A15 V3As [Pm-3n], +1.5% biaxial strain in the (110) plane by r2SCAN meta-GGA => lowest optical phonon at the zone centre (negative if imaginary) 145.7 cm⁻¹
S8 Ta3 W1 [Cmmm, #65] by r2SCAN meta-GGA => density of states within about 0.4 eV of the Fermi level 0.507 states/eV per atom
Ge1 Pb2 [I-4m2, #119] by DFT-LDA => energy of formation 0.23 eV/atom
MoB2 [P63/mmc] by PET-OMat-S (machine-learned potential) => elastic constant C44 213.3 GPa
Cu9 Ni1 [P-6m2, #187], uniaxial [11-20] strain of -2% by MACE-MPA-0 (machine-learned potential) => energy relative to the unstrained cell 2.262 meV/atom, uniaxial stress, positive in tension -3.200 GPa
In2GaAlN4 [P3m1] by PET-MAD-S 1.6+D3(BJ) (machine-learned potential) => volume 13.0 Å³/atom
Re2 S3 Se1, 2D sheet, cell parameters taken from W2S3Se by WC => computed band gap 0.00 eV
Ir2 Ni1 Pt1 Si4 [Pm, #6], -3% (001) biaxial strain by DFT (PBEsol) => lattice constant a 5.158 Å, lattice constant b 3.387 Å, lattice constant c 6.156 Å, density 11.59 g/cm³, mean distance to the nearest neighbour 2.361 Å, shortest distance from Si to its first shell of neighbours 2.326 Å
Hf2MoCN2 [P3m1], -0.5% biaxial strain in the (0001) plane by DFT (PBEsol) => lattice constant a 3.156 Å, lattice constant c 7.692 Å, density 12.34 g/cm³, mean distance to the nearest neighbour 2.179 Å, shortest distance from N to its first shell of neighbours 2.150 Å, longest distance from N to its first shell of neighbours 2.307 Å
Au1 Bi3 [P4/mmm, #123] by DFT (PBE) => volume 32.1 Å³/atom
Ge5 Si3 [Cm, #8], +1% (001) biaxial strain by DFT (PBEsol) => energy relative to the unstrained cell 2.125 meV/atom, mean in-plane stress, positive in tension 1.559 GPa
fluorite-type strontium fluoride, external pressure of 6 GPa by PBE+D4 (remark: without LO-TO splitting) => top optical phonon 315 cm-1; vs experiment: SrF2 (fluorite, Fm-3m) at ambient pressure: highest zone-centre phonon = 383 cm⁻¹ (300 K)
InBP2 [P-4m2] by r2SCAN meta-GGA => lowest optical phonon at the zone centre (negative if imaginary) 128.9 cm⁻¹
Hf3 Mo1 N2 [Cc, #9], cell parameters taken from Hf3ZrN2 by DFT (PBE) => computed band gap 0.00 eV
GeS (germanium monosulfide), 2D sheet by HSE06 hybrid DFT => ionization energy 5.52 eV
Ga1 In1 N4 Sc2 [P4/mmm, #123] by SevenNet-0 (machine-learned potential) => energy of formation -0.93 eV/atom
Ge2 Si2 Ta1 Ti1 [F222, #22], +1.6% (001) biaxial strain by MACE-MPA-0 (machine-learned potential) => volume 15.6 Å³/atom
zincblende SiGe [F-43m, #216] by DFT-LDA => shear modulus (Hill average) 62.52 GPa, Young's modulus (Hill average) 150.9 GPa, energy relative to the Pmma structure 8.95 meV/atom, Poisson's ratio (Hill average) 0.207, Vickers hardness (empirical estimate) 9.440 GPa
PbSnO3 [Amm2], -3% uniaxial strain along [001] by GW (G0W0 from PBEsol) => computed smallest direct gap 3.265 eV; vs experiment: unstrained PbSnO3 (Fd-3m): band gap = 2.8 eV (powder, UV-vis diffuse reflectance)
Al1 Co1 Cu1 [F-43m, #216] by MS2 => density of states within about 0.2 eV of the Fermi level 0.802 states/eV per atom, mean Fermi velocity 3.159 10⁵ m/s
CsAgO [I4/mmm], started as I-4m2 by mBJ => computed band gap 2.59 eV
CuAu-ordered GaAlN2, (110)-plane biaxial strain: +3%, cell clamped out of plane by HSE06 hybrid DFT => computed smallest direct gap 3.609 eV
Ni3 Pt1 Zn4 [R3, #146] by PET-OMat-S (machine-learned potential) (remark: without LO-TO splitting) => top optical phonon 254 cm-1
Ge1 Pb1 Sn2 [P3m1, #156], uniaxial [0001] strain of -3% by PET-MAD-S 1.6 (machine-learned potential) => volume 33.3 Å³/atom